First-principles data

| Crystal | Symmetry | Case | Functional | Remark | Result | expt. |
|---|---|---|---|---|---|---|
| ordered Sc0.25Al0.75N | P3m1, no. 156 | - | HSE12s | - | computed largest E_g near the Fermi energy 4.221 eV; computed HOMO-LUMO gap 4.221 eV | - |
| Ba4Nb2O9 | P63/m | - | N12-SX | - | computed largest E_g near the Fermi energy 5.285 eV; computed HOMO-LUMO gap 5.285 eV | - |
| Ge6SSe4Te | P1, no. 1 | - | HSE06 | - | computed largest E_g near the Fermi energy 0.508 eV; computed HOMO-LUMO gap 0.508 eV | - |
| ordered MoS1.25Te0.75 | Pm, no. 6 | neutral molybdenum on the tellurium site (site 1 of 3), 24-atom supercell | r2SCAN50 | doubtful: the cells may be in different spin or electronic states, so their differences needn't come from the stated change | computed largest E_g near the Fermi energy 2.490 eV; computed HOMO-LUMO gap 2.490 eV; largest local magnetic moment (spin contribution) 2.762 μ_B | - |
| ordered Sc0.125In0.75Al0.125N | C2/m, no. 12 | neutral vacancy on the indium sublattice (site 1 of 3), 32-atom supercell | RS-DDH | - | computed largest E_g near the Fermi energy 0.413 eV; computed HOMO-LUMO gap 0.000 eV; total spin moment per cell 3 μ_B; largest local magnetic moment (spin contribution) 0.336 μ_B | - |
| BaCoO8Se2 | R-3, no. 148 | nitrogen-on-oxygen substitution (4-fold site), 1/24 substitution | PBEsol | doubtful | computed largest E_g near the Fermi energy 1.031 eV | - |
| dolomite-type B2BaO6Sn | - | lead-on-tin substitution, 1/4 substitution | HSE06 | - | computed largest E_g near the Fermi energy 4.357 eV; computed HOMO-LUMO gap 4.357 eV | - |
| Al4PSb3 | R3m | neutral Al vacancy (site 1 of 4), 32-atom cell | r²SCAN | doubtful | computed largest E_g near the Fermi energy 0.214 eV | - |
| Al2PSb | Cm | Ge substituting for Al (site 6 of 6), 1 in 18 | PBEsol | - | computed largest E_g near the Fermi energy 0.656 eV; computed HOMO-LUMO gap 0.000 eV | - |
| In3Al4As4Sb3 | Cm | Ge substituting for Al (site 4 of 4), 1 in 12 | HSE06 | - | computed largest E_g near the Fermi energy 0.232 eV; computed HOMO-LUMO gap 0.000 eV | - |
| M'-O4TaY | - | - | optB88-vdW | - | computed largest E_g near the Fermi energy 4.174 eV; computed HOMO-LUMO gap 4.174 eV | band gap = 5.1 eV (powder, absorption edge and luminescence excitation) |
| BaO8Si2Te | C2/m, no. 12 | aluminum-on-silicon substitution, 1/6 substitution | r²SCAN | doubtful | computed largest E_g near the Fermi energy 2.558 eV | - |
| zinc sulfide (ZnS) | P3m1, no. 156 | iridium-on-zinc substitution (site 5 of 8), 1/24 substitution | HSE06 | - | computed largest E_g near the Fermi energy 1.566 eV; computed HOMO-LUMO gap 1.566 eV; total spin moment per cell 3 μ_B | undoped ZnS (β, zincblende, F-43m): band gap = 3.84 eV |
| MnCrAlO4 | Imma | - | PBEsol | - | computed largest E_g near the Fermi energy 1.254 eV; computed HOMO-LUMO gap 1.254 eV | - |
| S2Se3TeZr3 | - | neutral vacancy on the zirconium sublattice (next to 4 S and 2 Se) in a sheet, 27-atom supercell | HSE06 | - | computed largest E_g near the Fermi energy 1.494 eV; computed HOMO-LUMO gap 1.494 eV | - |
| stannite CdCu2Se4Sn | I-42m, no. 121 | titanium-on-tin substitution, 1/4 substitution | HSE06 | - | computed largest E_g near the Fermi energy 1.079 eV; computed HOMO-LUMO gap 1.079 eV | undoped CdCu2Se4Sn (I-42m): band gap = 0.9 eV |